DFT results

| Compound | Symmetry | System | Theory | Remark | Calculated minimum direct band gap [eV] | experiment |
|---|---|---|---|---|---|---|
| cubic AlF$_{3}$ (aluminium trifluoride) | Pm-3m | - | DFT (LDA) | - | 8.672 | AlF3 (R-3c): band gap = 11.0 eV (approximate value) |
| GeO2 | P6322 | - | DFT (LDA) | - | 3.136 | GeO2 (rutile, P42/mnm): band gap = 4.68 eV (10 K, optical absorption) |
| 2H-silver gallate | P6$_{3}$/mmc | ε$_{biax}$ = -2.4% in the (0001) plane | rSCAN | - | 2.133 | unstrained AgGaO2 (Pna21): band gap = 2.2 eV (powder) |
| rhombohedral Au$_{3}$K$_{3}$Sb$_{2}$ | R-3m | - | WC | - | 1.082 | - |
| cubic ruthenium diselenide | - | - | GW (G₀W₀@PBE) | doubtful: the gap is so narrow that the bands may be crossed or inverted | 0.338 | - |
| orthorhombic Sn$_{2}$HfPb$_{3}$O$_{9}$ | Cmmm | - | DFT (LDA) | - | 2.612 | - |
| rhombohedral AuSbSSe | R3m | 2 GPa | DFT-PBE | - | 1.468 | - |
| orthorhombic Al$_{3}$YLu$_{2}$O$_{9}$ | Cmmm | lattice parameters set to La$_{2}$YAl$_{3}$O$_{9}$ values | DFT-PBE | - | 3.480 | - |
| cubic KSF | Fm-3m | uniaxial [001] strain of +1.6% | HSE06@PBE | - | 9.387 | unstrained K2SiF6 (Fm-3m): optical gap = 9.6 eV (powder, 7.3 K, exciton peak in synchrotron VUV luminescence excitation spectrum) |
| monoclinic ordered InTe$_{0.5}$Se$_{0.5}$ | Cm | - | PBE0@PBE | - | 1.294 | - |
| B2NP | R3m | - | DFT (LDA) | doubtful: the gap is so narrow that the bands may be crossed or inverted | 1.555 | - |
| BaAl2ZrO6 | P21/m | - | HSE06@PBE | - | 4.402 | - |
| LaAgOS | I-4m2 | - | HSE03 | - | 2.435 | - |
| tetragonal WTiO$_{5}$ | I4mm | 9 GPa | DFT-PBE | - | 0.901 | - |
| orthorhombic ordered W$_{0.25}$Mo$_{0.75}$Te$_{2}$ | Pmm2 | - | r²SCAN+rVV10 | - | 0.991 | - |
| In5AlN6 | R3 | -3.6% biaxial strain in the (0001) plane, other dimensions held | WC | - | 0.366 | - |
| orthorhombic InOBr (indium oxide bromide) | Pmmn | +4.5% uniaxial deformation along [010], cell otherwise fixed | GW (G₀W₀@PBE) | - | 3.529 | - |
| epsilon-iron monosilicide | P2$_{1}$3 | ε$_{biax}$ = +0.8% in the (001) plane | GW (G₀W₀@PBEsol) | - | 0.241 | unstrained FeSi (P213): smallest direct gap = 0.08 eV (single crystal, 4.2 K, infrared reflectivity and THz spectroscopy) |
| AlInGa4P4As2 | Cm | +2% biaxial strain in the (100) plane, other dimensions held | DFT-PBE | - | 0.905 | - |
| monoclinic InSc$_{6}$N$_{7}$ | C2/m | +6.75% shear deformation between [010] and [100] | DFT-PBE | - | 0.992 | - |
| monoclinic Zn$_{2}$HgCdTe$_{4}$ | Cm | +3% uniaxial deformation along [010], cell otherwise fixed | HSE06@PBE | - | 0.913 | - |
| rhombohedral AuNaC$_{2}$N$_{2}$ | R-3 | - | PBE0@PBE | - | 3.276 | - |
| HfSi2N4 | R3m | -2% biaxial strain in the (11-20) plane | DFT-PBE | - | 2.379 | - |
| rock-salt yttrium(III) nitride | - | - | GW (G₀W₀@PBE) | - | 0.977 | smallest direct gap = 1.45 eV (powder, optical absorption edge) |
| Li8SrCaB4O12 | P2/m | +4.5% shear strain between [001] and [010] | HSE06@PBE | - | 6.259 | - |
| alpha-gallium sesquioxide | - | 6 GPa | GW (G₀W₀@PBE) | - | 4.708 | Ga2O3 (corundum, R-3c) at ambient pressure: smallest direct gap = 5.32 eV |
| rhombohedral MgBaS$_{2}$ | R-3m | lattice parameters set to SrMgS$_{2}$ values | HSE06@PBE | - | 3.463 | - |
| orthorhombic Zr$_{2}$SrPbO$_{6}$ | Amm2 | lattice parameters set to BaSrZr$_{2}$O$_{6}$ values | HSE06@PBE | - | 5.044 | - |
| MgZnO2 | Pmn21 | - | DFT-PBE | - | 1.910 | MgZnO2 (alloy, P63mc): band gap = 4.5 eV (film) |
| tetragonal TaScBa$_{2}$O$_{6}$ | P4/mmm | - | hybrid DFT (HSE06) | - | 2.631 | TaScBa2O6 (Fm-3m): band gap = 4.66 eV (powder, diffuse reflectance) |
| tetragonal AlGaSc$_{3}$N$_{5}$ | I4mm | - | PBE0 | - | 2.145 | - |
| orthorhombic GeMoAs$_{2}$F$_{4}$ | Amm2 | - | hybrid DFT (HSE06) | - | 1.580 | - |